DFT results

r2SCANh predicts that Ba₂Sn₃O₈ in C2/m, No. 12 has a net magnetization of 0.00 μB per atom.
r2SCAN+U gives Mg₃₀CoAlO₃₂ in P4/mmm, No. 123 (remark: without scattering by spins) a κL along a at room temperature (BTE, r2SCAN+U) of 25.05 W/(m K), a b-axis lattice thermal conductivity κl at room temperature from Boltzmann transport theory at the r²SCAN+U level of 25.05 W/(m K), a κph ∥ c (300 K, BTE, r2SCAN with Hubbard U) of 25.60 W/(m K), a maximum directional κL at room temperature from the r2SCAN+U phonon Boltzmann transport equation of 25.60 W/(m K) and an orientation-averaged κph at room temperature with all elements monoisotopic (Boltzmann transport, r2SCAN with a Hubbard U correction) of 26.01 W/(m K).
an optimally tuned hybrid with spin-orbit coupling predicts that CuHgTeI in Pna2₁, No. 33 has a calculated VBM–CBM gap of 1.63 eV.
G₀W₀@r2SCAN gives L21 AgAuZn₂ an inelastic lifetime τ of 2 eV electrons in the G0W0 approximation of 25.1 fs, a G₀W₀ IMFP for 2 eV electrons of 26.8 nm, a G₀W₀ IMFP for 5 eV electrons of 6.0 nm, a hot-hole lifetime at 2 eV (G0W0) of 14.1 fs and an inelastic scattering length of holes at 2 eV in the G0W0 approximation of 15.4 nm.
r2SCAN gives TaGaAl₂ in I4/mmm, No. 139 a calculated VBM–CBM gap of 0.00 eV.
r2SCAN gives Pr₃Cu₄Si₄ (4 1 1) in Immm, No. 71 a surface energy of 1.24 J m⁻².
HSE06 gives Sc₄Al₄O₁₁ in P1, No. 1 a calculated VBM–CBM gap of 2.61 eV.
r2SCAN predicts that Zn₃MnS₄ in P3m1, No. 156 has a cell volume per atom of 20.0 Å3/atom.
r2SCAN gives Sr₂GaTaO₆ (1 2 1) in I4/m, No. 87 an IP of 5.52 eV.
r2SCAN gives CaNi4P2 in P42/mnm an electron–phonon coupling constant times mean square phonon energy (r2SCAN, including any spin–orbit correction) of 199 meV² and a logarithmic moment ω_log of the Eliashberg spectral function at the r2SCAN level, after any spin-orbit correction of 22.4 meV.
HSE06 predicts that AgCd₂InS₄ in Pmn2₁, No. 31 (temperature: 300) has a lattice part of the thermal conductivity parallel to c at room temperature (Boltzmann transport theory, HSE06 hybrid DFT) of 3.60 W/(m K).
r2SCAN predicts that the (101) surface of Hg3SeS2 in Cc has a surface energy of 0.23 J m⁻².
r2SCAN gives Pd3Pb2P in P4132 a density ρ of 11.37 g/cm³, an energy above the lowest-energy combination of other phases of 122 meV atom⁻¹, a cohesive energy of the solid of 3.80 eV per atom and a D(EF) of 0.32 per eV per atom.
r2SCAN predicts that ScAl₂CON in R3̄m, No. 166 has a calculated Kane energy parameter of the lowest vertical band-to-band transition of 0.00 eV.
HSE06 predicts that MgTi₂O₅ in C2/c, No. 15 has a calculated lowest direct bandgap of 4.50 eV. In experiments on MgTi2O5 (alloy, Cmcm), the band gap is 3.4 eV.
r2SCAN predicts that the (0001) surface of Ho5S4 in R-3m has a workfunction of 3.80 eV.